First-principles data

TlScS2 (space group P63/mmc) / DFT-HSE06 / theoretical least direct gap 2.68 eV / theoretical band gap with spin-orbit coupling 1.27 eV; vs observed: band gap = 1.51 eV (optical)
CaMg$_{5}$O$_{6}$ (space group C2/m) / DFT-HSE06 / theoretical least direct gap 6.21 eV
Li$_{2}$Nb$_{4}$O$_{11}$ (space group C2/c) / DFT-HSE06 / theoretical least direct gap 4.37 eV
cuprite (Cu$_{2}$O) / DFT-HSE06 / theoretical least direct gap 1.96 eV / density 6.05 g/cm³ / energy above competing phases -13 meV/atom; vs observed: band gap = 2.17 eV (300 K, direct), density = 6.1 g/cm³ (cuprite, specific gravity)
ordered AgAlTe$_{1.5}$Se$_{0.5}$ (space group C2) / DFT-HSE06 / theoretical least direct gap 2.07 eV
Ga$_{2}$VO$_{4}$ (space group Imma) / DFT-HSE06 / theoretical least direct gap 0.82 eV / density 5.81 g/cm³ / energy above competing phases 58 meV/atom
K$_{2}$(ClO$_{4}$)Cl (space group P4/nmm) / DFT-HSE06 / theoretical least direct gap 5.85 eV
thortveitite-type Sc2Ge2O7 (space group C2/m) / DFT-HSE06 / theoretical least direct gap 6.36 eV
Cs3Tl(TeO3)2 (space group P-3) / DFT-HSE06 / theoretical least direct gap 3.69 eV / theoretical band gap with spin-orbit coupling 3.39 eV / density 5.05 g/cm³ / energy above competing phases 14 meV/atom
alpha-ZnMoO$_{4}$ / DFT-HSE06 / theoretical least direct gap 5.17 eV / theoretical band gap with spin-orbit coupling 5.10 eV; vs observed: optical gap = 3.96 eV (roughly, as the cut-off of a 2 mm thickness, at an unstated temperature, by optical transmission, on a single crystal)
Sr$_{4}$SnO$_{6}$ (space group R$\bar{3}$c) / DFT-HSE06 / theoretical least direct gap 4.72 eV / theoretical band gap with spin-orbit coupling 4.69 eV
tetragonal CaTiO$_{3}$ (space group I4/mcm) / DFT-HSE06 / theoretical least direct gap 3.90 eV; vs observed: CaTiO3 (orthorhombic perovskite, Pnma): smallest direct gap = 3.5 eV (Gamma-Gamma, approximate)
RhAs$_{2}$ (space group P2$_{1}$/c) / DFT-HSE06 / theoretical least direct gap 0.77 eV / theoretical band gap with spin-orbit coupling 0.70 eV; vs observed: optical gap = 1.15 eV (300 K, direct)
Ti$_{3}$V$_{2}$O$_{9}$ (space group C2/c) / DFT-HSE06 / theoretical least direct gap 2.35 eV / density 4.50 g/cm³ / energy above competing phases 30 meV/atom; vs observed: density = 4.48 g/cm³ (schreyerite, calculated from X-ray cell)
AgBiO$_{2}$ (space group P2$_{1}$/m) / DFT-HSE06 / theoretical least direct gap 2.82 eV
Ag$_{2}$BeSiS$_{4}$ (space group I$\bar{4}$) / DFT-HSE06 / theoretical least direct gap 3.56 eV / theoretical band gap with spin-orbit coupling 3.42 eV
RbZnP (space group P63/mmc) / DFT-HSE06 / theoretical least direct gap 1.42 eV / theoretical band gap with spin-orbit coupling 1.40 eV
ordered MgTe$_{0.5}$Se$_{0.5}$ (space group R3m) / DFT-HSE06 / theoretical least direct gap 2.63 eV / theoretical band gap with spin-orbit coupling 2.34 eV
Ga$_{3}$O$_{3}$N (space group R$\bar{3}$m) / DFT-HSE06 / theoretical least direct gap 3.42 eV / theoretical band gap with spin-orbit coupling 3.42 eV
Ga3AlP4 (space group P-43m) / DFT-HSE06 / theoretical least direct gap 2.33 eV / theoretical band gap with spin-orbit coupling 2.27 eV / density 3.66 g/cm³ / energy above competing phases 4 meV/atom
LuOI (space group P4/nmm) / DFT-HSE06 / theoretical least direct gap 4.56 eV
CoNbO$_{4}$ (space group C2/m) / DFT-HSE06 / theoretical least direct gap 3.37 eV
MgAl$_{2}$SiN$_{4}$ (space group Pc) / DFT-HSE06 / theoretical least direct gap 5.50 eV / density 3.22 g/cm³ / energy above competing phases 27 meV/atom
Ba$_{2}$Hf$_{7}$O$_{16}$ (space group R$\bar{3}$) / DFT-HSE06 / theoretical least direct gap 5.93 eV / theoretical band gap with spin-orbit coupling 5.70 eV
Ga$_{2}$SiTe (space group I$\bar{4}$2d) / HSE06+D3 / theoretical least direct gap 1.52 eV / theoretical band gap with spin-orbit coupling 1.22 eV / density 4.92 g/cm³ / energy above competing phases 37 meV/atom
Li$_{2}$BaSiSe$_{4}$ (space group I$\bar{4}$2m) / DFT-HSE06 / theoretical least direct gap 2.85 eV / theoretical band gap with spin-orbit coupling 2.84 eV; vs observed: band gap = 2.47 eV (tetragonal)
Gd$_{3}$Cu$_{3}$Sb$_{4}$ (space group I$\bar{4}$3d) / DFT-HSE06 / theoretical least direct gap 0.52 eV
BaBi$_{2}$O$_{6}$ (space group P$\bar{3}$1m) / DFT-HSE06 / theoretical least direct gap 2.86 eV / theoretical band gap with spin-orbit coupling 2.85 eV; vs observed: optical gap = 1.93 eV (diffuse reflectance)
In$_{2}$SnTe (space group I$\bar{4}$2d) / DFT-HSE06 / theoretical least direct gap 0.23 eV / theoretical band gap with spin-orbit coupling 0.00 eV / density 5.41 g/cm³ / energy above competing phases 16 meV/atom
LaAgO$_{2}$ (space group R$\bar{3}$m) / r²SCANh / theoretical least direct gap 4.15 eV / theoretical band gap with spin-orbit coupling 3.99 eV / density 5.97 g/cm³ / energy above competing phases -1 meV/atom
TlIn$_{2}$GaTe$_{4}$ (space group I222) / r²SCAN+rVV10 / theoretical least direct gap 0.40 eV
Ag2CdGeSe4 (space group I-4) / DFT-HSE06 / theoretical least direct gap 1.17 eV / theoretical band gap with spin-orbit coupling 1.09 eV / density 5.56 g/cm³ / energy above competing phases -13 meV/atom